We ran r2SCAN on KPdF3 [Pnma] and found that its formation enthalpy is -2.07 eV per atom.
Experimentally, ZrTiO4 (alloy, Pbcn) has a formation enthalpy of -2024 kJ/mol (298 K, oxide-melt solution calorimetry). When ordered Zr0.5Ti0.5O2 [P2/c] is calculated with HSE06, the formation enthalpy is -3.38 eV per atom.